{"compound": "triclinic ordered Hf₀.₅Ti₀.₅Ta₂NbC₄", "space_group": "P1̄", "method": "LAK", "density of states within about 0.4 eV of the Fermi level [states/eV per atom]": 0.295}
{"compound": "orthorhombic Mg1 P2 Si1(010)", "space_group": "Pna2₁", "system": "8.1 Å thick film", "method": "HSE06", "electron affinity [eV]": 3.78}
{"compound": "GaBSb2", "space_group": "P3m1", "method": "r²SCAN", "density of states within about 0.4 eV of the Fermi level [states/eV per atom]": 0.079}
{"compound": "orthorhombic As1 Ga3 Sb2", "space_group": "Imm2", "method": "r²SCAN", "lattice constant a [Å]": 4.231, "lattice constant b [Å]": 12.68, "lattice constant c [Å]": 5.971}
{"compound": "monoclinic ordered In₀.₃₇₅Ga₀.₆₂₅Sb", "space_group": "Pm", "system": "tin incorporated on the gallium sublattice (Sn_Ga) (site 4 of 5), 1 in every 10 substituted", "method": "PBE", "lattice constant a [Å]": 7.875, "lattice constant b [Å]": 4.557, "lattice constant c [Å]": 14.98, "mean distance from the doped site to its 4 nearest neighbours [Å]": 2.907, "change in volume per atom [%]": 2.013}
{"compound": "TaV2Mn3Sn2", "space_group": "Amm2", "method": "PBEsol", "mean distance from Ta to its 12 nearest neighbours [Å]": 2.758}
{"compound": "Td-WTe₂", "method": "rVV10", "remark": "doubtful: it includes the strain energy of another functional's geometry", "energy of formation [eV per atom]": 0.05, "measured": "formation enthalpy -38 kJ/mol (single crystal, 298.15 K, fluorine combustion calorimetry)"}
{"compound": "rhombohedral Hf2 S6 Zr1", "space_group": "R3̄", "system": "isolated sheet, thickness of 2 layers", "method": "HSE06@PBE", "electron affinity [eV]": 4.85}
{"compound": "rhombohedral ordered CdSe₀.₅Te₀.₅", "space_group": "R3m", "system": "neutral vacant cadmium site (Va_Cd) (next to 1 Se and 3 Te), 28-atom supercell", "method": "PBEsol", "remark": "doubtful: the moment doesn't fit the electron count, so bands are partly filled on this k-mesh", "net spin moment of the cell [μB]": 0.748, "largest spin moment on one atom [μB]": 0.094}
{"compound": "alpha-cristobalite-like CO₂", "system": "antimony incorporated on the carbon sublattice (Sb_C), doped with 25% antimony", "method": "LDA", "calculated widest gap near the Fermi level [eV]": 2.947, "calculated gap between filled and empty levels [eV]": 0.000}
{"compound": "1T-TaS₂", "space_group": "P3̄m1", "system": "isolated sheet, thickness of 5 layers", "method": "rVV10", "work function [eV]": 5.21, "measured": "TaS2 (P-3m1): work function 5.2 eV"}
{"compound": "monoclinic Al2 Ga4 P3 Sb3", "space_group": "Cm", "method": "SCAN", "calculated band gap [eV]": 0.34}
{"compound": "cubic CrN", "method": "PBEsol", "remark": "not the ground state", "lattice constant a [Å]": 4.061, "measured": "a = 4.14 Å (fcc metal lattice, 298 K)"}
{"compound": "monoclinic C3 Hf2 Ti1", "space_group": "P2/m", "system": "molybdenum incorporated on the titanium sublattice (Mo_Ti), 1 in every 4 substituted", "method": "PET-OMAD-S (machine-learned potential)", "substitution energy [eV]": 1.27}
{"compound": "trigonal Cd1 Pb2 S2 Se1", "space_group": "P3m1", "system": "neutral vacant sulfur site (Va_S) (next to 3 Cd and 3 Pb), 24-atom supercell, elemental reference states", "method": "LDA", "defect formation energy [eV]": 2.49}
{"compound": "cubic Cr1 Mo3", "space_group": "Fm3̄m", "method": "MACE-MPA-0 (machine-learned potential)", "transverse speed of sound in a polycrystal [km/s]": 3.351, "elastic Debye temperature [K]": 457.5}